Calculated properties

Within LDA, Ti3ReFe4 (space group Im-3m) is found to have an E_form of -0.3 eV atom⁻¹.
rhombohedral TlCo3TeO8 (space group #166) (temperature: 300) was studied in Boltzmann equation in PET-MAD, on a structure that the potential relaxed and DFT didn't, where its orientationally averaged κph at T = 300 K from the BTE with MLIP force constants equals 16.68 W/m·K, its lattice contribution to the thermal conductivity at 300 K, maximum over all directions (Boltzmann transport, machine-learnt potential) equals 24.64 W/m·K, its lattice thermal conductivity along the least conductive direction at 300 K (BTE, machine-learned potential) equals 0.77 W/m·K, its ratio of maximum to minimum directional lattice thermal conductivity at 300 K from the Boltzmann transport equation with a machine learning interatomic potential equals 32.13, its isotopically pure mean κL at 300 K (MLIP, BTE) equals 17.84 W/m·K and its phonon ⟨Γ/ω⟩ at 300 K (MLIP, BTE) equals 1.1 %.
Within r2SCAN+D4, triclinic Se6Br3Cl (space group #1) is found to have a cell volume per atom of 29 A^3/atom.
tetragonal Pb2MnO4 (space group #135) was studied in r2SCAN, where its maximum local magnetic moment equals 2.52 Bohr magnetons, its net magnetization equals 0.00 T and its energy gain of the FM state over the most stable alternative spin configuration equals -5 meV per magnetic atom.
Within r2SCAN, NaVWO6 (space group P-1) is found to have a cell volume per atom of 13 A^3/atom.
tetragonal Co2PdBe2 (space group #139) was studied in r2SCAN, where its E_form equals -0.3 eV atom⁻¹.
Within PBE, ScHS (space group P63/mmc) is found to have a cell volume per atom of 13 A^3/atom.
monoclinic LiCrF4 (space group #14) was studied in r2SCAN+U, where its net spin moment equals 0.0 μB/atom.
Within r2SCAN, hexagonal Lu2Fe3Ga (space group #194) is found to have a cell volume per atom of 16 A^3/atom.
Cs7Ni2Cl11 (space group C2/m) was studied in r2SCAN+U, where its crystallographic density Dx equals 3.63 g/cc.
KTl2Ag3S3 (space group R-3c) (gap: HSE06, wavelength: 2000, thickness: 500) was studied in an independent-particle absorption spectrum (r2SCAN+rVV10, shifted to HSE06's gap), where its calculated energy of the absorption threshold above the fundamental gap equals 0.10 eV, its spread of the absorption onset energy E_onset between polarisations equals 0.17 eV, its α at λ = 2000 nm equals 0.00 per μm, its maximum theoretical power conversion efficiency (PCE) of a solar absorber layer 500 nm thick equals 29.7 %, its refractive index n (λ = 2000 nm) equals 2.90 and its birefringence Δn at 2000 nm equals 0.206.
cubic ZrCrRh6C (space group #216) was studied in PBE, where its net spin moment equals 0.2 μB/atom.
orthorhombic ScNiSi3 (space group #65) was studied in PBE, where its B0 equals 126 GPa.
Dy2RhAu (space group Fm-3m) was studied in r2SCAN (remark: 4f moments left out), where its net spin moment equals 0.0 μB/atom.
Os3As4Te2 (space group Pnnm) was studied in HSE06, where its calculated Eg^dir equals 1.37 eV.
Within HSE06, monoclinic La2Dy4O9 (space group #8) (remark: 4f levels left out) is found to have a calculated band-gap energy of 5.0 eV.
AgAsS2 (space group Cm) was studied in PBE, where its cell volume per atom equals 21 A^3/atom. As measured, AgAsS2 (R-3) has a volume of 21.44 Å³/atom (diffraction).
Within r2SCAN+rVV10, CaCd2As2 (space group P-3m1) is found to have a cell volume per atom of 24 A^3/atom. In experiments on it, the volume is 23.99 Å³/atom (diffraction).
Within r2SCAN+U+rVV10, monoclinic Mn2WBr7 (space group #12) is found to have a cell volume per atom of 30 A^3/atom.
orthorhombic HoIrSi (space group #62) was studied in PBE, where its cell volume per atom equals 18 A^3/atom. Measurements on HoIrSi (Pnma) find a volume of 17.55 Å³/atom (diffraction).
ScFeP (space group Pnma) was studied in r2SCAN, where its cell volume per atom equals 14 A^3/atom.
rhombohedral NiVCl6 (space group #146) was studied in r2SCAN+U, where its crystallographic density Dx equals 2.80 g/cc and its E_hull (compound itself excluded from the hull) equals 18 meV per atom.
monoclinic Sm2MnFeO6 (space group #14) was studied in r2SCAN, where its crystallographic density Dx equals 7.23 g/cc and its E_hull (compound itself excluded from the hull) equals 4 meV per atom.
orthorhombic Rb2PtP2 (space group #63) was studied in r2SCAN, where its crystallographic density Dx equals 4.89 g/cc, its E_hull (compound itself excluded from the hull) equals -9 meV per atom and its atomisation energy per atom equals 3.44 eV atom⁻¹.
Within HSE06, cubic CsKPd2F6 (space group #225) is found to have a cell volume per atom of 16 A^3/atom.
rhombohedral Mg2HfTiO6 (space group #146) was studied in an optimally tuned hybrid (PBE-based, with a spin-orbit correction), where its calculated Eg^dir − Eg (optimally tuned hybrid) equals 0.03 eV.
rhombohedral LaY2H4 (space group #166) was studied in r2SCAN, where its calculated band-gap energy equals 0.0 eV.
tetragonal CaAl2Si2O8 (space group #102) was studied in r2SCAN, where its E_form equals -3.2 eV atom⁻¹. In experiments on CaAl2Si2O8 (anorthite, P-1), the formation enthalpy is -4228.7 kJ/mol (298 K, from the elements, adjusted for consistency with phase equilibria).
cubic VFeCoBe (space group #216) was studied in r2SCAN, where its shear modulus equals 156 GPa and its elastic modulus (E) equals 386 GPa.
monoclinic Ca4GdO(BO3)3 (space group #8) was studied in PBE, where its E_form equals -3.0 eV atom⁻¹.
Within r2SCANh, trigonal Mg2MnO3 (space group #164) is found to have a calculated band-gap energy of 3.7 eV.
Within HSE06, orthorhombic RhSbSe2S (space group #62) is found to have a calculated band-gap energy of 1.2 eV.